{"formula": "GaAlO3", "sg": "R32", "case": "neutral F interstitial, 40-atom cell, from the pure elements", "xc": "LAK", "remark": "doubtful: it includes the strain energy of another functional's geometry", "energy of formation [eV]": 3.0}
{"formula": "CdHg5Te6", "sg": "P31m", "case": "neutral Hg antisite on the Te site (HgTe) (site 2 of 3), 36 atoms per supercell", "xc": "PBEsol", "calculated energy separation between the highest filled and lowest empty states [eV]": 0.000}
{"formula": "ordered ScTa0.5Nb0.5O4", "sg": "P1", "xc": "revPBE", "remark": "doubtful: it includes the strain energy of another functional's geometry", "mixing energy relative to ScTaO4 and ScNbO4 in the Pc structure [meV atom⁻¹]": 1.128}
{"formula": "NbMn2Al", "sg": "Fm-3m", "xc": "PBE", "cell parameter a [Å]": 5.998, "density ρ [g/cm³]": 7.073, "average nearest-neighbour interatomic distance [Å]": 2.597, "smallest interatomic separation [Å]": 2.597}
{"formula": "TaPtSe4", "sg": "P-3m1", "case": "Fe at the Pt position (FePt), 1 out of 4", "xc": "rev-vdW-DF2", "substitutional energy [eV]": 0.2}
{"formula": "ordered In0.5Ga0.5Se0.5Te0.5", "case": "2D sheet", "xc": "HSE06", "remark": "doubtful", "ionization potential [eV]": 6.2}
{"formula": "BeSnAs2", "sg": "R3m", "case": "(11-20) surface, thickness t = 6.0 Å", "xc": "PBE", "surface energy [J/m²]": 0.6}
{"formula": "ScGaTa2O8", "sg": "Cm", "xc": "PBE", "remark": "doubtful: the cell and its end members may not have kept one structure", "mixing energy relative to ScTaO4 and GaTaO4 in the Cmc21 structure [meV atom⁻¹]": -13.23}
{"formula": "Co2Al5", "sg": "C2/m", "case": "(110) surface, 10.4 Å film", "xc": "r2SCAN", "work function Φ [eV]": 4.4}
{"formula": "Si4Ge3Sn", "sg": "P3m1", "case": "neutral Si vacancy (next to 4 Ge), 32-atom cell, from the pure elements", "xc": "MACE-MPA-0 (machine-learned potential)", "energy of formation [eV]": 1.9}
{"formula": "Ta2O5", "sg": "Cmmm", "case": "(0 1 0) surface, thickness t = 13.0 Å", "xc": "r2SCAN+D3(BJ)-ATM", "ionization potential [eV]": 5.9}
{"formula": "CoNiAlAs", "sg": "Pmc21", "case": "(0 1 0) surface, thickness t = 11.4 Å", "xc": "AM05", "average DOS within approximately ±0.2 eV of the Fermi level [states/eV per atom]": 0.472}
{"formula": "PbGe3O8", "sg": "Immm", "case": "neutral Ge vacancy (site 2 of 2), 24-atom cell", "xc": "PBEsol", "total spin moment m_s of the cell [μ_B]": 4}
{"formula": "SnSi2Ge3", "sg": "P3m1", "xc": "PBEsol", "remark": "without LO-TO splitting", "top zone-centre optical mode [1/cm]": 389}
{"formula": "Pb2SeSO6", "case": "sheet", "xc": "HSEsol", "remark": "doubtful", "electron affinity χ [eV]": 1.9}
{"formula": "CuPt-ordered Ga0.5Al0.5As", "case": "(11-20) surface, thickness t = 14.0 Å", "xc": "PET-MAD-S 1.6 (machine-learned potential)", "surface energy [J/m²]": 0.8}
{"formula": "TaMoSe4", "sg": "Cm", "case": "sheet, 1 layer", "xc": "r2SCAN+rVV10", "average DOS within approximately ±0.2 eV of the Fermi level [states/eV per atom]": 0.513}
{"formula": "RhCo2", "sg": "Immm", "case": "(010) surface, 5.4 Å film", "xc": "PBE", "surface energy [J/m²]": 2.4}
{"formula": "NiMn", "sg": "R-3m", "case": "(10-10) surface, thickness t = 4.9 Å", "xc": "r2SCAN", "remark": "doubtful", "calculated energy gap [eV]": 0.0, "observed": "bulk NiMn (L1_0, P4/mmm): band gap 0 eV (a metal, no gap)"}
{"formula": "body-centered cubic K", "case": "(1 1 1) surface, thickness t = 9.0 Å", "xc": "PBE", "remark": "doubtful: it includes the strain energy of another functional's geometry", "surface energy [J/m²]": 0.1, "observed": "K (bcc, Im-3m): mean surface energy 0.149 J/m²"}
{"formula": "NaInS2", "sg": "R-3m", "xc": "PBEsol", "cell parameter a [Å]": 3.800, "cell parameter along the c axis [Å]": 19.89, "density ρ [g/cm³]": 4.044, "average nearest-neighbour interatomic distance [Å]": 2.694, "average distance between Na and its 6 nearest neighbours [Å]": 2.875, "observed": "a = 3.803, c = 19.89 Å (powder, X-ray diffraction)"}
{"formula": "ordered Zr1.5Hf0.5CrN3", "sg": "P-62m", "xc": "PBE", "remark": "doubtful: it includes the strain energy of another functional's geometry", "heat of formation [eV atom⁻¹]": -1.1}
{"formula": "Sn5Si7", "sg": "Cm", "xc": "r2SCAN", "average DOS within approximately ±0.4 eV of the Fermi level [states/eV per atom]": 0.059}
{"formula": "Ga2AlAs3", "sg": "Imm2", "case": "(1 0 0) surface, thickness t = 4.1 Å", "xc": "HSE06@PBE", "ionization potential [eV]": 5.8}
{"formula": "MgGeN2", "sg": "P3m1", "case": "(11-20) surface, thickness t = 11.2 Å", "xc": "HSE06", "calculated E_g (direct) [eV]": 1.857, "observed": "MgGeN2 (Pna21): band gap 4.28 eV (film, optical transmittance)"}
{"formula": "Ba2LaTaO6", "sg": "R-3", "case": "neutral Li interstitial defect (Li_i), 30 atoms per supercell, pure elements as reference", "xc": "PBE", "energy of formation [eV]": 1.8}
{"formula": "ordered Mg0.25Zn0.75O", "sg": "Pm-3m", "case": "neutral O-site vacancy (VO) (next to 2 Mg and 4 Zn), 32 atoms per supercell", "xc": "PBEsol", "average outward breathing displacement of the defect's nearest neighbours [Å]": -0.056, "maximum host-atom displacement [Å]": 0.131}
{"formula": "YSc2InN4", "sg": "I-4m2", "case": "(100) surface, 6.9 Å film", "xc": "r2SCAN", "electron affinity χ [eV]": 2.6}
{"formula": "Ag2Bi2TeSCl4", "sg": "Amm2", "xc": "PBEsol0", "calculated energy gap [eV]": 2.9}
{"formula": "S phase (MgCuAl2)", "case": "(0 0 1) surface, thickness t = 3.5 Å", "xc": "PBE", "work function Φ [eV]": 4.2}
{"formula": "HfZrGe2O8", "sg": "I-4m2", "case": "In substituting for Ge (site 1 of 2), 1 in 6", "xc": "PBEsol", "remark": "doubtful", "total spin moment m_s of the cell [μ_B]": 0.307, "largest single-site spin moment (m_max) [μ_B]": 0.034}
{"formula": "InF3", "sg": "R-3c", "case": "(11-20) surface, thickness t = 8.1 Å", "xc": "LDA", "electron affinity χ [eV]": 6.9}